| formula | symmetry | case | experiment | theory | remark | result |
|---|---|---|---|---|---|---|
| Y4SiGeS2 | I-4m2 | - | - | HSE06 | doubtful: the average over energy may be far from the value at the Fermi level itself, and can even change the other way | average DOS within approximately ±0.2 eV of the Fermi level 0.115 states/eV per atom |
| AgPdZr₄ | I422 | - | - | PBEsol | - | average DOS within approximately ±0.2 eV of the Fermi level 1.081 states/eV per atom; Voigt–Reuss–Hill shear modulus 20.55 GPa; aggregate Young's modulus Y (VRH) 58.46 GPa; elastic tensor component C11 165.7 GPa; elastic tensor component C12 118.0 GPa; elastic tensor component C13 93.57 GPa |
| ZnTa | P4/mmm | - | - | LDA (VWN) | - | average DOS within approximately ±0.2 eV of the Fermi level 0.414 states/eV per atom; average Fermi velocity 6.585 10⁵ m/s |
| GaZn₄Si | Pmmm | - | - | r2SCAN | - | average DOS within approximately ±0.2 eV of the Fermi level 0.296 states/eV per atom; Drude plasma energy ħω_p averaged over directions 10.50 eV; orientationally averaged ρλ figure of merit 6.642 10⁻¹⁶ Ω m² |
| ordered Si₀.₅Sn₀.₅ | Iba2 | - | - | r2SCAN | - | average DOS within approximately ±0.2 eV of the Fermi level 0.155 states/eV per atom |
| WGaCN | P3m1 | - | - | PBEsol | - | average DOS within approximately ±0.2 eV of the Fermi level 0.239 states/eV per atom; average Fermi velocity 4.521 10⁵ m/s; Voigt–Reuss–Hill shear modulus 66.47 GPa; aggregate Young's modulus Y (VRH) 180.5 GPa; elastic tensor component C11 327.7 GPa; elastic tensor component C12 142.6 GPa |
| MgCaBa | I4mm | - | - | LDA | - | average DOS within approximately ±0.2 eV of the Fermi level 1.078 states/eV per atom; average Fermi velocity 3.214 10⁵ m/s |
| TaPtNi2 | I4/mmm | - | - | LDA | - | average DOS within approximately ±0.2 eV of the Fermi level 0.411 states/eV per atom; average Fermi velocity 4.320 10⁵ m/s |
| AgZrIn | P6₃/mmc | in the unit cell of MgZrAg | - | LAK | - | average DOS within approximately ±0.2 eV of the Fermi level 0.698 states/eV per atom |
| Sc₃CaN | Pm3̄m | - | - | r2SCAN | - | average DOS within approximately ±0.2 eV of the Fermi level 1.351 states/eV per atom |
| nickel carbide | R3̄c | ε_biax = +2% in the (101̄0) plane | - | SG4 | - | average DOS within approximately ±0.2 eV of the Fermi level 0.658 states/eV per atom; strain energy 6.324 meV/atom; average in-plane stress (tensile positive) 5.412 GPa |
| Hf6PtAl2 | P-62m | - | - | vdW-DF-cx | - | average DOS within approximately ±0.2 eV of the Fermi level 0.850 states/eV per atom |
| GaAu₂Mn | Fm3̄m | ε = +2.4% along [110], all other strain components zero | - | WC | - | average DOS within approximately ±0.2 eV of the Fermi level 0.437 states/eV per atom; average Fermi velocity 7.634 10⁵ m/s; spin polarisation near the Fermi level -19.82 %; max. atomic spin moment m_s 3.929 Bohr magnetons |
| YAu3Ge | P4mm | - | - | PBEsol | - | average DOS within approximately ±0.2 eV of the Fermi level 0.436 states/eV per atom; Voigt–Reuss–Hill shear modulus 30.21 GPa; aggregate Young's modulus Y (VRH) 83.67 GPa; elastic tensor component C11 156.0 GPa; elastic tensor component C12 77.51 GPa; elastic tensor component C13 116.9 GPa |
| RuNb₂ | P3̄m1 | in the unit cell of Hf₂Ru | - | HSE06 | - | average DOS within approximately ±0.2 eV of the Fermi level 0.322 states/eV per atom |
| Ni₂FeTe₄ | C2/m | P = 10 GPa | - | r2SCAN | doubtful: the average over energy may be far from the value at the Fermi level itself, and can even change the other way | average DOS within approximately ±0.2 eV of the Fermi level 0.690 states/eV per atom |
| Hf4Mn | I4/m | - | - | r2SCAN | - | average DOS within approximately ±0.2 eV of the Fermi level 0.846 states/eV per atom |
| SnCoLa₃ | Pm3̄m | ε_biax = +1.6% in the (111) plane | - | HSE06 | - | average DOS within approximately ±0.2 eV of the Fermi level 0.595 states/eV per atom; strain energy 4.970 meV/atom; average in-plane stress (tensile positive) 1.663 GPa |
| Cu₄NiTa | F4̄3m | - | - | LDA | - | average DOS within approximately ±0.2 eV of the Fermi level 0.634 states/eV per atom |
| Pd₃AgTa₆ | Amm2 | in the unit cell of Ta₆AgAu₃ | - | HSEsol+SOC | - | average DOS within approximately ±0.2 eV of the Fermi level 0.511 states/eV per atom |
| L10 FeNi | P4/mmm | - | FeNi (alloy, Fm-3m): ordered moment = 2.6 μB (for Fe, neutron diffuse scattering) | HSE06 | doubtful: it relaxed to a cell whose proportions differ from the given one's by over 8% | average DOS within approximately ±0.2 eV of the Fermi level 0.270 states/eV per atom; spin polarisation near the Fermi level -20.80 %; max. atomic spin moment m_s 3.420 Bohr magnetons |
| tin selenide | Fmm2 | P = 3 GPa | - | LDA | - | average DOS within approximately ±0.2 eV of the Fermi level 0.179 states/eV per atom; average Fermi velocity 4.854 10⁵ m/s |
| Pb2TiSe2S2 | Fmm2 | on the lattice of Cd2TiSe2S2 | - | r2SCAN+rVV10 | - | average DOS within approximately ±0.2 eV of the Fermi level 0.121 states/eV per atom |
| 4H-Ag | P63/mmc | -1% biaxial strain in the (0001) plane | - | LDA | - | average DOS within approximately ±0.2 eV of the Fermi level 0.266 states/eV per atom; average Fermi velocity 13.72 10⁵ m/s; average in-plane stress (tensile positive) -2.121 GPa |